HSE06 hybrid DFT gives Li₆NCl₃ (space group P3̄m1) a computed width of the largest electronic gap close to E_F of 3.252 eV and a computed HOMO-LUMO energy gap ΔE_HL of 3.252 eV.
DFT-LDA gives germanium diselenide (space group I4̄2d) a computed width of the largest electronic gap close to E_F of 1.620 eV and a computed HOMO-LUMO energy gap ΔE_HL of 1.620 eV. In experiments on GeSe2 (P21/c), the band gap is 2.74 eV (at an unstated temperature).
HSE06 hybrid DFT predicts that Vac_{Cd}× (next to 4 Te) in Cd₆STe₅ (space group C222) (supercell of 24 atoms) (remark: doubtful: the moment doesn't fit the electron count, so bands are partly filled on this k-mesh) has a computed width of the largest electronic gap close to E_F of 1.175 eV, a computed HOMO-LUMO energy gap ΔE_HL of 0.000 eV, a net spin magnetization integrated over the cell of 1.248 μ_B and a largest on-site spin moment of 0.249 μ_B.
vdW-DF predicts that Nb_{Si} in thortveitite (scandium disilicate) (1-in-8 replacement) has a computed width of the largest electronic gap close to E_F of 3.742 eV and a computed HOMO-LUMO energy gap ΔE_HL of 0.320 eV.
r2SCAN+D3(BJ) predicts that VB₂F₈ (space group C2/m) has a computed width of the largest electronic gap close to E_F of 4.642 eV and a computed HOMO-LUMO energy gap ΔE_HL of 2.953 eV.
HSE06 hybrid DFT predicts that Hg_{Al} (site 6 of 6) in Al₈P₇As (space group Amm2) (1-in-16 replacement) has a computed width of the largest electronic gap close to E_F of 1.525 eV, a computed HOMO-LUMO energy gap ΔE_HL of 0.000 eV and a largest on-site spin moment of 0.136 μ_B.
HSE06 hybrid DFT predicts that Ca_{Mg} in MgNbOsGa (space group F4̄3m) (1-in-8 replacement) has a computed width of the largest electronic gap close to E_F of 0.911 eV and a computed HOMO-LUMO energy gap ΔE_HL of 0.911 eV.
HSE06 hybrid DFT predicts that Pb_{Sr} in strontium orthostannate (space group Cmce) (1-in-8 replacement) has a computed width of the largest electronic gap close to E_F of 4.143 eV and a computed HOMO-LUMO energy gap ΔE_HL of 4.143 eV. As measured, undoped Sr2SnO4 (Cmce) has an optical gap of 4.6 eV (roughly, at an unstated temperature, by optical absorption).
HSE06 hybrid DFT predicts that MgZn₃SSe₃ (space group Cm) has a computed width of the largest electronic gap close to E_F of 2.816 eV and a computed HOMO-LUMO energy gap ΔE_HL of 2.816 eV.
TPSSh predicts that In₂AlGa₁₃Sb₁₆ (space group Amm2) has a computed width of the largest electronic gap close to E_F of 0.566 eV and a computed HOMO-LUMO energy gap ΔE_HL of 0.566 eV.
r2SCAN+D4 gives Seᵢ× in gallium(III) selenide (space group C2/m) (supercell of 30 atoms) a computed width of the largest electronic gap close to E_F of 0.625 eV and a computed HOMO-LUMO energy gap ΔE_HL of 0.625 eV. In experiments on undoped Ga2Se3 (phase not stated), the band gap is 1.9 eV.
DFT-LDA predicts that TlBr₂I (space group P6₃/mmc) has a computed width of the largest electronic gap close to E_F of 1.274 eV and a computed HOMO-LUMO energy gap ΔE_HL of 1.274 eV.
r2SCANh predicts that thortveitite-type yttrium pyrosilicate has a computed width of the largest electronic gap close to E_F of 6.338 eV and a computed HOMO-LUMO energy gap ΔE_HL of 6.338 eV.
HSE06 hybrid DFT predicts that a neutral Co-on-Sc antisite in ScNbCo2Sb2 (space group Pmn21) (24-atom cell) has a computed width of the largest electronic gap close to E_F of 0.913 eV, a computed HOMO-LUMO energy gap ΔE_HL of 0.913 eV, a net spin magnetization integrated over the cell of 4 μ_B and a largest on-site spin moment of 2.193 μ_B.
HSEsol gives Vac_{S}× (next to 1 Ag and 3 Cr) in Ag₂Cr₃TaS₈ (space group R3̄m) (supercell of 28 atoms) a computed width of the largest electronic gap close to E_F of 0.978 eV, a computed HOMO-LUMO energy gap ΔE_HL of 0.978 eV, a net spin magnetization integrated over the cell of 18 μ_B and a largest on-site spin moment of 3.033 μ_B.
GGA-PBEsol predicts that Zn_{Al} (site 2 of 3) in In₂Al₃P₃As₂ (space group Imm2) (1-in-15 replacement) has a computed width of the largest electronic gap close to E_F of 1.211 eV and a computed HOMO-LUMO energy gap ΔE_HL of 0.000 eV.
optPBE-vdW predicts that wolframite-type MgWO4 (space group P2/c) has a computed width of the largest electronic gap close to E_F of 3.428 eV and a computed HOMO-LUMO energy gap ΔE_HL of 3.428 eV. In experiments on MgWO4 (P2/c), the band gap is 4.06 eV (wolframite, monoclinic).
HSE06 hybrid DFT predicts that Ta_{Ti} in SnB₂TiO₆ (space group R3̄) (1-in-4 replacement) (remark: doubtful: the cells may differ in a second way, such as a distortion that only some of them made, so their differences needn't come from the stated change) has a computed width of the largest electronic gap close to E_F of 2.523 eV.
HSE06 hybrid DFT predicts that Ba₃Ti₂MnO₉ (space group P3̄m1) has a computed width of the largest electronic gap close to E_F of 2.780 eV, a computed HOMO-LUMO energy gap ΔE_HL of 2.780 eV and a largest on-site spin moment of 2.789 μ_B.
HSE06 hybrid DFT gives a neutral Br-on-Na antisite (site 2 of 2) in CsNa2YBr6 (space group R3) (30-atom cell) a computed width of the largest electronic gap close to E_F of 2.794 eV and a computed HOMO-LUMO energy gap ΔE_HL of 2.794 eV.
HSE06 hybrid DFT predicts that a neutral As-on-Cu antisite in K4Cu2AsSb (space group Amm2) (32-atom cell) has a computed width of the largest electronic gap close to E_F of 1.076 eV and a computed HOMO-LUMO energy gap ΔE_HL of 1.076 eV.
HSE06 hybrid DFT gives P_{N} (site 7 of 7) in Ga₃Al₄N₇ (space group R3m) (3.57% P substitution) a computed width of the largest electronic gap close to E_F of 2.330 eV and a computed HOMO-LUMO energy gap ΔE_HL of 2.330 eV.
HSEsol+SOC predicts that Hg₃Zn₃SeTe₅ (space group Pm) has a computed width of the largest electronic gap close to E_F of 0.392 eV and a computed HOMO-LUMO energy gap ΔE_HL of 0.392 eV.
GGA-PBEsol predicts that Se_{Si} in stishovite (silica) (25% Se substitution) has a computed width of the largest electronic gap close to E_F of 2.139 eV and a computed HOMO-LUMO energy gap ΔE_HL of 2.139 eV. Experimentally, undoped SiO2 (P42/mnm) has an optical gap of 8.75 eV (single crystal, 290 K, optical absorption threshold).
DSH gives Ba_{Fr} in Fr₂HCl (space group R3̄m) (1-in-14 replacement) a computed width of the largest electronic gap close to E_F of 3.874 eV and a largest on-site spin moment of 0.012 μ_B.
HSE06 hybrid DFT predicts that Cd₈S₅SeTe₂ (space group Pmm2) has a computed width of the largest electronic gap close to E_F of 1.397 eV and a computed HOMO-LUMO energy gap ΔE_HL of 1.397 eV.
DD-r2SCANH predicts that Na₃AlAs₂ (space group Ibam) has a computed width of the largest electronic gap close to E_F of 2.177 eV and a computed HOMO-LUMO energy gap ΔE_HL of 2.177 eV.
HSE06 hybrid DFT predicts that Se_{Te} (site 3 of 3) in Ag₂SnTe₃ (space group Cc) (1-in-18 replacement) has a computed width of the largest electronic gap close to E_F of 0.450 eV and a computed HOMO-LUMO energy gap ΔE_HL of 0.450 eV. As measured, undoped Ag2SnTe3 (phase not stated) has a band gap of 0.08 eV (electrical).
HISS gives InGaAl₄Sb₆ (space group Pm) a computed width of the largest electronic gap close to E_F of 1.620 eV and a computed HOMO-LUMO energy gap ΔE_HL of 1.620 eV.
PBE0-1/3 gives Vac_{S}× (site 1 of 2) in Zn₄S₃Te (space group Amm2) (supercell of 32 atoms) a computed width of the largest electronic gap close to E_F of 2.968 eV and a computed HOMO-LUMO energy gap ΔE_HL of 2.968 eV.
HSE06 hybrid DFT predicts that Cd_{Mg}× (site 2 of 3) in Mg₃Cd₃S₅Se (space group Pm) (supercell of 24 atoms) has a computed width of the largest electronic gap close to E_F of 2.455 eV and a computed HOMO-LUMO energy gap ΔE_HL of 2.455 eV.
HSE06 hybrid DFT predicts that Co_{Fe} in eldfellite (NaFeS₂O₈) (1-in-4 replacement) (remark: not the ground state) has a computed width of the largest electronic gap close to E_F of 2.307 eV, a computed HOMO-LUMO energy gap ΔE_HL of 2.307 eV, a net spin magnetization integrated over the cell of 19 μ_B and a largest on-site spin moment of 4.218 μ_B.